A neutral Al vacancy (site 1 of 3) in ordered In0.5Al0.5N in No. 156 (36-atom simulation cell, with respect to the elemental phases) was studied in PBEsol, where its energy of formation equals 8.01 eV.

ordered In0.4Ga0.6As in No. 44 was studied in MACE-MPA-0 (machine-learned potential) (remark: without LO-TO splitting), where its maximum zone-center phonon frequency (no LO-TO splitting) equals 239 cm-1. Experimentally, In0.4Ga0.6As (alloy, F-43m) has a highest zone-centre phonon of 260 cm⁻¹ (far-infrared reflectivity).